According to HSE06, CdHgTe2 in P-4m2 (remark: doubtful: it includes the strain energy of another functional's geometry) has an enthalpy of mixing ΔH_mix from the F-43m end members CdTe and HgTe of 5.002 meV per atom.

At the HSE06 level, MoVW2 in F-43m shows a calculated energy band gap of 0.00 eV.

According to r2SCAN, GeSi3V3W in Pm has a room-temperature resistivity of 29.7 uOhm cm.

At the HSE06 level, RuZr2 in P-3m1 (at the lattice parameters of Ta2Ru) shows a lowest Γ-point phonon frequency excluding acoustic modes (imaginary reported as negative) of 115.3 cm-1.

At the SG4 level, Rb2I2BrCl3 in R3m shows a polycrystalline longitudinal elastic wave velocity vl of 1.879 km s⁻¹, a polycrystalline transverse sound velocity of 0.977 km s⁻¹ and a Debye temperature from elastic wave velocities of 99.64 K.

At the r2SCAN level, Co2FePt in P4/mmm shows an average volume per atom of 12.4 Å³/atom.

According to r2SCAN, Ba4Mg4CuAg3 in I4mm has a N(E) within ~0.4 eV of EF of 0.716 states/eV per atom, a largest normal-mode wavenumber at the simulation cell's Brillouin-zone center of 221.4 cm-1 and an enthalpy of mixing ΔH_mix from the P4/nmm end members BaMgCu and BaMgAg of 3.029 meV per atom.

At the DD-r2SCANH level, MgO2 in Pa-3 (-1.5% uniaxial strain along [001]) shows a calculated energy band gap of 8.97 eV. When MgO2 (Pa-3) is measured, the optical gap is 4.41 eV (nanostructure, UV-Vis absorption).

At the PBEsol level, paramontroseite VO2 in Pnma shows an average volume per atom of 10.4 Å³/atom. Experimentally, VO2 (Pnma) has a volume of 11.21 Å³/atom (diffraction).

At the MACE-MPA-0 (machine-learned potential) level, I4InK2Tl in P2/m shows a B0 of 13 GPa.

At the PBEsol level, AsIn3NP in Cm shows a calculated energy band gap of 0.00 eV.

At the rVV10 level, HfSe6Sn2 in C2/m shows a formation energy from the elements of -0.59 eV/atom.

At the PET-MAD-S 1.6 (machine-learned potential) level, B4GaN4P in R3m (remark: without LO-TO splitting) shows a highest phonon wavenumber at q = 0 (without LO–TO splitting) of 1158 cm-1.

According to r2SCAN, Ga2Sb in P63/mmc (+2.4% strain applied along the [0001] axis) has a mean transverse normal strain of -0.537 %.

At the HSE06 level, Cu2InAlS4 in I-42m (-1.5% uniaxial strain along [001]) shows an average volume per atom of 19.9 Å³/atom.

At the HSE12 level, AgRh in Pm-3m shows a N(E) within ~0.2 eV of EF of 0.511 states/eV per atom, a spin polarization P close to the Fermi level of -72.39 % and a maximum site-projected spin moment of 1.276 μ_B.

According to r2SCAN, AlLuSi in Cmcm has an average volume per atom of 18.3 Å³/atom.

According to HSE06, N2TaV in P31m (at the lattice parameters of TaNbN2) (remark: doubtful) has a calculated energy band gap of 0.34 eV.

According to r2SCAN, Ca2SSe in P-4m2 has a volumetric mass density of 2.388 g/cc, a mean distance to the closest neighbouring atom of 2.762 angstrom, a lattice constant a of 4.553 angstrom, a c-axis length of 6.414 angstrom and a mean distance d_avg of the 4 nearest atoms from the Ca site of 2.785 angstrom.

At the HSE06 level, Ba2BiTaO6 in R-3 (at 5 GPa) shows a calculated energy band gap of 3.50 eV. In the lab, Ba2BiTaO6 (R-3) shows a band gap of 3.2 eV (film, 40 nm, optical absorption).

At the vdW-DF2 level, As2B4InN3 in R3m shows a formation energy from the elements of 0.22 eV/atom.

According to PBEsol, Li3TaSSe3 in R3m has a c44 of 10.11 GPa, a Poisson's ratio (Voigt–Reuss–Hill average) of 0.267, a polycrystalline longitudinal elastic wave velocity vl of 2.314 km s⁻¹, a polycrystalline transverse sound velocity of 1.304 km s⁻¹ and a Debye temperature from elastic wave velocities of 140.3 K.

According to vdW-DF-cx, AgCu5 in P-6m2 has an average volume per atom of 12.5 Å³/atom.

At the r2SCAN level, BrCl2F6K3 in C2/m shows a calculated energy band gap of 3.74 eV.